First-principles data

ordered K0.5Na0.5LiS in P4mm, no. 99, neutral K-on-Na antisite defect, supercell of 24 atoms by DFT-r2SCAN -> calculated largest eigenvalue gap in the neighborhood of the Fermi level 3.472 eV, calculated HOMO-LUMO energy gap ΔE_HL 3.472 eV
Cu2CdSiSe2Te2 in Fmm2 by DD-r2SCANH+SOC -> calculated largest eigenvalue gap in the neighborhood of the Fermi level 1.110 eV, calculated HOMO-LUMO energy gap ΔE_HL 1.110 eV
ordered VPtS1.5Se2.5 in Cm, no. 8 by r2SCAN0 -> calculated largest eigenvalue gap in the neighborhood of the Fermi level 1.053 eV, calculated HOMO-LUMO energy gap ΔE_HL 1.053 eV, max. atomic spin moment m_s 1.322 μB
Rb2SiS3 in C2/m, no. 12 by DFT-PBEsol -> calculated largest eigenvalue gap in the neighborhood of the Fermi level 2.734 eV, calculated HOMO-LUMO energy gap ΔE_HL 2.734 eV
ordered Mg0.125Zn0.875O in C2, no. 5, neutral O-site vacancy (site 2 of 4), supercell of 32 atoms by DFT-r2SCAN -> calculated largest eigenvalue gap in the neighborhood of the Fermi level 2.090 eV, calculated HOMO-LUMO energy gap ΔE_HL 2.090 eV
Cs2ThBrI5 in I4mm, no. 107 by DD-r2SCANH -> calculated largest eigenvalue gap in the neighborhood of the Fermi level 5.100 eV, calculated HOMO-LUMO energy gap ΔE_HL 5.100 eV
ICl (iodine monochloride) in Cmcm, no. 63 by DD-r2SCANH -> calculated largest eigenvalue gap in the neighborhood of the Fermi level 3.135 eV, calculated HOMO-LUMO energy gap ΔE_HL 3.135 eV
CsK2CoO2 in I4/mmm, no. 139, Ba on the Cs site, 1-in-5 replacement by DFT-r2SCAN (remark: doubtful: the moment doesn't fit the electron count, so bands are partly filled on this k-mesh) -> calculated largest eigenvalue gap in the neighborhood of the Fermi level 1.153 eV, calculated HOMO-LUMO energy gap ΔE_HL 0.000 eV
ordered Mg0.875Zn0.125O in Pmmm, no. 47, neutral Mg-site vacancy (site 2 of 4), supercell of 32 atoms by DFT-PBEsol -> calculated largest eigenvalue gap in the neighborhood of the Fermi level 3.806 eV, calculated HOMO-LUMO energy gap ΔE_HL 0.000 eV
Ca2WO5 in C2, no. 5, Cd on the Ca site, 1-in-8 replacement by DFT-PBEsol -> calculated largest eigenvalue gap in the neighborhood of the Fermi level 3.362 eV, calculated HOMO-LUMO energy gap ΔE_HL 3.362 eV
ordered Mg0.25Zn0.75O in C2/m, no. 12, Ni on the Zn site (site 2 of 2), doped with 16.7% nickel by DFT-HSE06 -> calculated largest eigenvalue gap in the neighborhood of the Fermi level 2.474 eV, calculated HOMO-LUMO energy gap ΔE_HL 2.474 eV, total magnetization of the cell 2 μB, max. atomic spin moment m_s 1.740 μB [measured: Mg0.25Zn0.75O (alloy, P63mc): band gap = 3.83 eV (film, optical absorption)]
BeCd2SeTe2 in I-4m2, no. 119, B on the Be site, 1-in-5 replacement by DFT-HSE06 -> calculated largest eigenvalue gap in the neighborhood of the Fermi level 1.456 eV, calculated HOMO-LUMO energy gap ΔE_HL 0.000 eV
ordered Mg0.125Cd0.125Zn0.75O in P3m1, no. 156 by DFT-HSE06 -> calculated largest eigenvalue gap in the neighborhood of the Fermi level 2.454 eV, calculated HOMO-LUMO energy gap ΔE_HL 2.454 eV
Ca3MoO6 in R-3, V substituting for Mo (site 2 of 2), 1 in 4 by DSH -> calculated largest eigenvalue gap in the neighborhood of the Fermi level 2.833 eV, calculated HOMO-LUMO energy gap ΔE_HL 1.903 eV, total magnetization of the cell 1 μB, max. atomic spin moment m_s 0.215 μB
Ca3MnNiO6 in R-3c, no. 167, Zn on the Mn site, 1-in-4 replacement by DFT-HSE06 (remark: not the ground state) -> calculated largest eigenvalue gap in the neighborhood of the Fermi level 2.906 eV, calculated HOMO-LUMO energy gap ΔE_HL 1.179 eV, total magnetization of the cell 19 μB, max. atomic spin moment m_s 2.708 μB
15R-silicon carbide, W on the Si site (site 4 of 5), 1-in-35 replacement by DFT-HSE06 -> calculated largest eigenvalue gap in the neighborhood of the Fermi level 1.374 eV, calculated HOMO-LUMO energy gap ΔE_HL 1.237 eV, total magnetization of the cell 2 μB, max. atomic spin moment m_s 0.938 μB [measured: undoped SiC (15R, R3m): band gap = 3.0 eV (indirect)]
Rb2CdZn2O4 in C2/m, no. 12 by PBEsol0 -> calculated largest eigenvalue gap in the neighborhood of the Fermi level 3.203 eV, calculated HOMO-LUMO energy gap ΔE_HL 3.203 eV
Al3PSb2 in Pm, no. 6 by DD-RSH-CAM -> calculated largest eigenvalue gap in the neighborhood of the Fermi level 1.295 eV, calculated HOMO-LUMO energy gap ΔE_HL 1.295 eV
La4CoCl5 in C2/m, no. 12 by DFT-HSE06 -> calculated largest eigenvalue gap in the neighborhood of the Fermi level 0.579 eV, calculated HOMO-LUMO energy gap ΔE_HL 0.579 eV
CsLaPbF6 in P3, no. 143 by DFT-HSE06 -> calculated largest eigenvalue gap in the neighborhood of the Fermi level 6.629 eV, calculated HOMO-LUMO energy gap ΔE_HL 6.629 eV
Ag3PS4 (silver thiophosphate) in Pmn2_1, no. 31, Rh on the P site, 1-in-4 replacement by DFT-HSE06 -> calculated largest eigenvalue gap in the neighborhood of the Fermi level 1.219 eV, calculated HOMO-LUMO energy gap ΔE_HL 1.219 eV [measured: undoped Ag3PS4 (Pmn21): band gap = 2.43 eV (powder, diffuse reflectance)]
Rb2Ag2ZrSe2Te2 in C2 by DFT-HSE06 -> calculated largest eigenvalue gap in the neighborhood of the Fermi level 2.441 eV, calculated HOMO-LUMO energy gap ΔE_HL 2.441 eV
BeSe in P-3m1 by DD-r2SCANH -> calculated largest eigenvalue gap in the neighborhood of the Fermi level 4.514 eV, calculated HOMO-LUMO energy gap ΔE_HL 4.514 eV [measured: BeSe (F-43m): band gap = 4.2 eV]
In5GaP6 in C222, neutral P interstitial, 24-atom cell by optB88-vdW -> calculated largest eigenvalue gap in the neighborhood of the Fermi level 0.300 eV, calculated HOMO-LUMO energy gap ΔE_HL 0.000 eV
Li5PS4Cl2 in Amm2, Bi substituting for S (4-fold site), 25% Bi by DFT-HSE06 (remark: doubtful: the run may have ended in a false, metastable or unconverged electronic or spin state) -> calculated largest eigenvalue gap in the neighborhood of the Fermi level 1.435 eV, calculated HOMO-LUMO energy gap ΔE_HL 0.000 eV, total magnetization of the cell 0.004 μB, max. atomic spin moment m_s 0.002 μB
BaPdCl4 in Pbcn, no. 60 by DFT-r2SCAN -> calculated largest eigenvalue gap in the neighborhood of the Fermi level 2.953 eV, calculated HOMO-LUMO energy gap ΔE_HL 1.545 eV
ordered In0.5Al0.5N in R3m, no. 160, neutral In-on-Al antisite defect (site 1 of 2), supercell of 32 atoms by GW (G0W0@r2SCAN) -> calculated largest eigenvalue gap in the neighborhood of the Fermi level 1.350 eV, calculated HOMO-LUMO energy gap ΔE_HL 1.350 eV [measured: In0.5Al0.5N (alloy, wurtzite, P63mc): optical gap = 2.56 eV (film, sputtered on sapphire, degenerate n-type 10^20-10^21 cm-3, Burstein-Moss shifted)]
ordered Ga0.5Al0.5Te0.375Se0.625 in P3m1, no. 156 by HSE12 -> calculated largest eigenvalue gap in the neighborhood of the Fermi level 1.512 eV, calculated HOMO-LUMO energy gap ΔE_HL 1.512 eV
Sr3La4O9 in R3, neutral O vacancy (site 2 of 3), 32-atom cell by DFT-HSE06 -> calculated largest eigenvalue gap in the neighborhood of the Fermi level 2.626 eV, calculated HOMO-LUMO energy gap ΔE_HL 0.948 eV
SrHI (strontium hydride iodide), S on the I site in a sheet, 1-in-8 replacement by DFT-r2SCAN -> calculated largest eigenvalue gap in the neighborhood of the Fermi level 3.452 eV, calculated HOMO-LUMO energy gap ΔE_HL 0.901 eV
ordered Mg0.625Zn0.375O in P2/m, no. 10, Sb on the Mg site (site 2 of 3), 1-in-10 replacement by DFT-PBEsol -> calculated largest eigenvalue gap in the neighborhood of the Fermi level 1.595 eV, calculated HOMO-LUMO energy gap ΔE_HL 0.000 eV
NiAs-type magnesium telluride in P6_3/mmc, no. 194, Se on the Mg site, 1-in-24 replacement by r2SCANh -> calculated largest eigenvalue gap in the neighborhood of the Fermi level 1.300 eV, calculated HOMO-LUMO energy gap ΔE_HL 1.300 eV [measured: undoped MgTe (phase not stated): band gap = 3.5 eV (approximate value)]